formula	symmetry	case	lab value	functional	remark	result
MoWAu10	C2/m	-	-	HSE06	-	magnetic moment per atom 0.09 μ_B/atom
tetragonal Pd4Ti	I4/m	-	-	HSEsol	-	calculated electronic band gap 0.00 eV
triclinic AlGaIn2Sb3P	P1	-	-	r2SCAN	-	calculated electronic band gap 0.66 eV
rhombohedral In2Zn2MgO6	R3m	-	-	PBEsol	without LO-TO splitting	ω_max(Γ) 677 cm⁻¹
Li2Nb2Se3Te	P3m1	-	-	MS-PBEl	-	direction-averaged hole mass mh (harmonic mean) 0.727 m_0
rhombohedral Zr2BiNaO6	R3	-	-	HSE06	-	lowest zone-center optical phonon frequency (negative if imaginary) 100.7 cm⁻¹
tetragonal In2NaClBr2	I4/mmm	-	-	HSE06	-	lowest zone-center optical phonon frequency (negative if imaginary) -68.82 cm⁻¹
MgGeN2	R-3m	-1.5% biaxial strain in the (10-10) plane	-	HSE06+BSE	-	refractive index n at 589 nm with electron-hole interaction 2.484
monoclinic BiLaNa2TeS3	Pm	under uniaxial strain of +0.5% in the [001] direction	-	PBEsol	-	cell volume per atom 26.3 Å³ per atom
monoclinic BiSc6Sb3Te2	C2	-	-	HSE06	-	E_f -1.17 eV/atom
3R-AlAgO2	-	external pressure of 1.5 GPa	AlAgO2 (P63/mmc) at ambient pressure: volume 11.09 Å³/atom (diffraction)	r2SCAN	-	cell volume per atom 10.9 Å³ per atom
rhombohedral Ga2In5P5As2	R3m	biaxially strained by -1.5% in the (0001) plane	-	HSE06	without LO-TO splitting	ω_max(Γ) 377 cm⁻¹